Calculated properties

| Compound | Symmetry | Case | experiment | Functional | Remark | Result |
|---|---|---|---|---|---|---|
| CuAg₆Pd₅Sn₄ | Fmm2, no. 42 | - | - | GGA-PBEsol | - | calculated band gap E_g 0.00 eV |
| Mg8Rh2Au | P-1 | neutral H interstitial, 33-atom cell, from the pure elements | - | r²SCAN | - | formation enthalpy -0.24 eV |
| Nb₅Se₄ | I4/m, no. 87 | Au(Nb) center (12-fold site), on 1 of 15 sublattice sites | - | GGA-PBEsol | - | energy of substitution 0.81 eV |
| Ir₈Ni(100) surface | I4/mmm, no. 139 | thickness t = 8.1 Å | - | GGA-PBEsol | - | density of states N(E) averaged over approximately E_F ± 0.2 eV 1.284 states/eV per atom |
| ordered TiTa₀.₂₅Nb₀.₇₅C₂ | C2/m, no. 12 | V(Ti)× center (site 1 of 2), 48-atom simulation cell | - | r²SCAN | - | density of states N(E) averaged over approximately E_F ± 0.4 eV 0.260 states/eV per atom |
| BiNbO₄ | C2/c, no. 15 | - | - | MACE-MPA-0 (machine-learned potential) | - | formation enthalpy -2.24 eV/atom |
| Ga₆AlAs₄Sb₃ | P1, no. 1 | Alᵢ× center, 28-atom simulation cell, with respect to the elemental phases | - | PET-OMat-S (machine-learned potential) | - | formation enthalpy 2.17 eV |
| TaNiP(100) surface | Pnma, no. 62 | thickness t = 12.1 Å | - | mBEEF | doubtful: it includes the strain energy of another functional's geometry | surface energy per unit area 2.52 J/m^2 |
| CoNi3Al2 | P4mm | - | - | GGA-PBEsol | - | lattice parameter a 2.792 Å; unit cell dimension c 8.606 Å |
| Sb2Se3 | P21/c | sheet, 2 layers | Sb2Se3 (orthorhombic, Pbnm setting, Pnma): ionisation energy 5.13 eV ((100) face, XPS valence band edge and secondary electron cut-off) | TM | - | ionisation energy 5.25 eV |
| In₂Te₅(II) | - | nanosheet, number of layers: 2 | - | HSE12 | - | electron affinity 3.94 eV |
| BaSrPdAl(112̄0) surface | R3m, no. 160 | thickness t = 8.8 Å | - | r2SCAN+D3(BJ) | - | work function φ 2.75 eV |
| Cu₂Ge(100) surface | P4/nmm, no. 129 | thickness t = 9.2 Å | - | HSE | - | calculated band gap E_g 0.00 eV |
| HfZr₁₂Zn₃ | P4/mmm, no. 123 | Cᵢ× center, 32-atom simulation cell | - | WC | - | density of states N(E) averaged over approximately E_F ± 0.4 eV 1.023 states/eV per atom |
| Ti₄AlSnC₂(112̄0) surface | P6̄m2, no. 187 | thickness t = 7.7 Å | - | LDA | doubtful: it includes the strain energy of another functional's geometry | surface energy per unit area 2.61 J/m^2 |
| Ni3InC | R-3m | - | - | r²SCAN | - | density of states N(E) averaged over approximately E_F ± 0.4 eV 0.477 states/eV per atom |
| Ca₆PdBi₂ | - | thin (101̄0)-oriented layer, thickness ≈ 7 Å, indices referred to the ordered cell, Mg substituted for the outermost Ca | - | TM | - | density of states N(E) averaged over approximately E_F ± 0.2 eV 0.561 states/eV per atom |
| Hf₅VRu₄(101) surface | P4/mmm, no. 123 | thickness t = 12.6 Å | - | N12 | not the ground state; doubtful | density of states N(E) averaged over approximately E_F ± 0.2 eV 0.672 states/eV per atom |
| La₂LuScO₆(112̄0) surface | P3m1, no. 156 | thickness t = 3.7 Å | - | GGA-PBEsol | - | calculated band gap E_g 2.71 eV |
| TaRh₂Al | I4/mmm, no. 139 | Al(Rh)× center, 32-atom simulation cell, with respect to the elemental phases | - | GGA-PBEsol | - | formation enthalpy 1.75 eV |
| Nb₄SnSe₈(001) surface | F4̄3m, no. 216 | thickness t = 10.5 Å | - | r²SCAN | - | surface energy per unit area 0.22 J/m^2 |
| RuSb(010) surface | Pnma, no. 62 | thickness t = 7.6 Å | - | HSE | - | work function φ 4.56 eV |
| BaMg₄In₈ | C2/m, no. 12 | Mgᵢ× center, 26-atom simulation cell, with respect to the elemental phases | - | MS1 | doubtful: it includes the strain energy of another functional's geometry | formation enthalpy 0.73 eV |
| Rb2PdI6 | I4/m | (101) surface, 6.3 Å film | - | HSE | - | surface energy per unit area 0.05 J/m^2 |
| AuAsTe | Pca2₁, no. 29 | V(Te)× center, 24-atom simulation cell, with respect to the elemental phases | - | r2SCAN+rVV10 | doubtful: it includes the strain energy of another functional's geometry | formation enthalpy 2.38 eV |
| Au₅Ag₆Sn | Immm, no. 71 | V(Au)× center (site 2 of 3), 36-atom simulation cell | - | v2-sregTM | - | density of states N(E) averaged over approximately E_F ± 0.4 eV 0.289 states/eV per atom |
| RhBiS2 | R-3m | - | - | OFR2 | - | density of states N(E) averaged over approximately E_F ± 0.4 eV 0.243 states/eV per atom |
| ordered Sn₀.₂Ge₀.₄Si₀.₄(001) surface | C2/m, no. 12 | 11.0 Å layer with hydrogen surface passivation | - | GGA-PBEsol | - | electron affinity 3.83 eV |
| AuPO₄ | C2/c, no. 15 | Sn(Au) center, on 1 of 6 sublattice sites | - | HSE | - | calculated largest gap near E_F 2.348 eV; calculated electronic gap between occupied and empty levels 2.348 eV; cell spin magnetic moment 1 μ_B; highest spin moment of any atom 0.534 μ_B |
| BaPd₂Al₅(010) surface | Immm, no. 71 | thickness t = 7.3 Å | - | BEEF-vdW | - | work function φ 3.74 eV |
| ScHf4Zn5 | P4/mmm | - | - | GGA-PBEsol | - | bulk elastic modulus 117 GPa |
| MoSi2-type Ti₂Pd(101) surface | I4/mmm, no. 139 | thickness t = 5.9 Å | - | HSE | - | work function φ 3.46 eV |